Crystal & Symmetry & Method & Remark & Bulk modulus [GPa] & lab value \\
\hline
MoAl3 & I4/mmm, #139 & EAM (force field) & doubtful: it relaxed to a cell whose proportions differ from the given one's by over 8% & 54 & - \\
Al4As3P & P-43m, #215 & DFT (PBE) & - & 71 & - \\
Ba3LaTaAl3O12 & Amm2, #38 & MACE-MPA-0 (machine-learned potential) & - & 147 & - \\
Ca2PbCl6 & P-3m1 & SevenNet-0 (machine-learned potential) & - & 37 & - \\
L21 MnFe2Al & - & SevenNet-l3i5 (machine-learned potential) & not the ground state & 184 & - \\
rock-salt cadmium sulfide & Fm-3m, #225 & DFT (LDA) & - & 93 & CdS (wurtzite, P63mc): bulk modulus 62 GPa (298 K) \\
Nb3VO8 & Cmmm & SevenNet-0 (machine-learned potential) & not the ground state & 185 & - \\
MnCo3 & Pm-3m, #221 & PET-OMat-S (machine-learned potential) & - & 112 & - \\
wurtzite AlSb & P63mc & MACE-MPA-0 (machine-learned potential) & - & 52 & AlSb (zincblende, F-43m): bulk modulus 58.2 GPa \\
rock-salt indium arsenide & - & DFT (PBEsol) & - & 73 & bulk modulus 40.6 GPa (rock-salt, high-pressure phase, extrapolated to zero pressure, EDXD) \\
SnSiO4 & F-43m, #216 & SevenNet-0+D3(BJ) (machine-learned potential) & - & 104 & - \\
6H-lead iodide & - & rVV10 & - & 17 & PbI2 (CdI2 type, P-3m1): bulk modulus 15.44 GPa (298 K, adiabatic, Hill average from single-crystal constants, Brillouin scattering) \\
strontium digallide (SrGa2) & P6/mmm, #191 & MACE-MPA-0 (machine-learned potential) & - & 42 & - \\
MgCd2CuS4 & P3m1 & PET-OMat-S (machine-learned potential) & - & 56 & - \\
indium phosphate (InPO4) & P3_121, #152 & SevenNet-0 (machine-learned potential) & - & 22 & InPO4 (Cmcm): bulk modulus 97 GPa (powder, synchrotron XRD in a diamond anvil cell) \\
Fe6ZnGa & P2/m, #10 & MACE-MPA-0 (machine-learned potential) & - & 154 & - \\
gold (Au) & - & DFT (LDA) & - & 193 & bulk modulus 173 GPa \\
Ga2NP & P3m1 & DFT (PBE) & - & 101 & - \\
CoPdF4 & Cmmm, #65 & SevenNet-0 (machine-learned potential) & - & 98 & - \\
Fe3Co2Ni & Cmmm, #65 & MACE-MPA-0 (machine-learned potential) & - & 193 & - \\
GaAlPBi & Pmm2, #25 & SevenNet-0 (machine-learned potential) & doubtful: it relaxed to a cell whose proportions differ from the given one's by over 8% & 46 & - \\
Ga2AlNAs2 & P3m1, #156 & DFT (LDA) & - & 92 & - \\
Sc3BiO6 & R3, #146 & MACE-MPA-0 (machine-learned potential) & - & 146 & - \\
NaCl-type gallium phosphide & - & MACE-MPA-0 (machine-learned potential) & - & 92 & GaP (zincblende, F-43m): bulk modulus 88.7 GPa \\
CaZnO2 & P3m1, #156 & rigid-ion Morse (force field) & - & 92 & - \\
Cs5RbI6 & P-3m1, #164 & SevenNet-0 (machine-learned potential) & - & 10 & - \\
InGa2As3 & I-4m2, #119 & DFT (LDA) & - & 66 & - \\
Mg2Cl3Br & P3m1, #156 & PET-OMat-S+D3(BJ) (machine-learned potential) & - & 26 & - \\
Al2TaNbO8 & C2/m, #12 & MACE-MPA-0 (machine-learned potential) & - & 199 & - \\
Mn6GaBi & P-6m2, #187 & PET-OMat-S (machine-learned potential) & - & 71 & - \\
cubic calcium titanate & - & DFT (PBEsol) & - & 190 & CaTiO3 (orthorhombic perovskite, Pnma): bulk modulus 170.9 GPa (single crystal, single-crystal XRD equation of state) \\
SiGe & P63/mmc & GFN1-xTB (tight binding) & - & 104 & - \\